Experimentally, CoCr2O4 (Fd-3m) has a saturation moment per atom of 0.01143 μB (normal cubic spinel, single crystal, magnetometry). optB88-vdW predicts that spinel CoCr2O4 [Fd-3m] has a net moment of 0.43 μB per atom.

DFT-PBE predicts that Fe6Co5Ni [Pmmm] (+1.6% uniaxial strain along [010], other dimensions held) has a net moment of 2.19 μB per atom.

DFT (r2SCAN) predicts that MnRuCo2Pb2 [P-3m1] (+0.75% uniaxial strain along [1-100]) has a net moment of 1.05 μB per atom.

DFT-PBEsol predicts that TiTaRuCo [P4mm] has a net moment of 0.37 μB per atom.

RPBE gives a nanosheet of VSnSe3S (-1.6% biaxial strain in its plane) a net moment of 0.16 μB per atom.

vdW-DF-cx gives MnRu2CoGe2 [P3m1] (on the lattice of MnFe2CoGe2) a net moment of 0.67 μB per atom.

DFT-PBE gives a nanosheet of TaVNb2S8 (-1.2% biaxial strain in its plane) a net moment of 0.10 μB per atom.

DFT-PBEsol gives ordered Mg0.5Zn0.5Ni [Fm-3m] (on the lattice of MgNi2Sn) a net moment of 0.00 μB per atom.

DFT-PBE predicts that Fe2PtNi [P2/m] (-0.75% biaxial strain in the (001) plane) has a net moment of 1.59 μB per atom.

DFT-PBE predicts that CoAl [R-3m] (+0.5% biaxial strain in the (0001) plane) has a net moment of 0.67 μB per atom.

DFT-PBE gives MnFe2Pt [Pmm2] (+3% uniaxial strain along [010], other dimensions held) a net moment of 2.36 μB per atom.

MS2 gives RuMn3O8 [Pm] (+0.8% uniaxial strain along [100]) (remark: not the ground state) a net moment of 0.75 μB per atom.

DFT-PBEsol predicts that TaV2MoO6 [R3] (+1% uniaxial strain along [0001]) has a net moment of 0.31 μB per atom.

DFT-PBEsol gives LaMn2Ag3 [P6/mmm] a net moment of 1.19 μB per atom.

DFT-PBEsol gives Co2Ni2PtSi3 [Pm] a net moment of 0.15 μB per atom.

DFT (r2SCAN) gives KFeW2O8 [P-3m1] a net moment of 0.00 μB per atom.

DFT-PBEsol predicts that MgNi2O4 [Fd-3m] (spins alternating (001) planes) has a net moment of 0.00 μB per atom.

DFT-PBE gives V2Co6P3 [Pmmn] a net moment of 0.00 μB per atom.

rev-vdW-DF2 predicts that Mn3Ni3AsP2 [P-6] has a net moment of 0.75 μB per atom.

rev-vdW-DF2 predicts that Ti2Si3C3Sn2 [P3m1] (on the lattice of Pb2Si3C3Sn2) has a net moment of 0.14 μB per atom.

PBE+U gives Eu2FeSb2 [P63mc] a net moment of 0.00 μB per atom.

BLYP gives Au5CoSn2 [Pmm2] (at 2.5 GPa) a net moment of 0.19 μB per atom.

DFT (r2SCAN) predicts that Li3Fe2SnO6 [P-1] has a net moment of 0.00 μB per atom.

WC predicts that rock-salt CrN [Fm-3m] (remark: not the ground state) has a net moment of 0.97 μB per atom.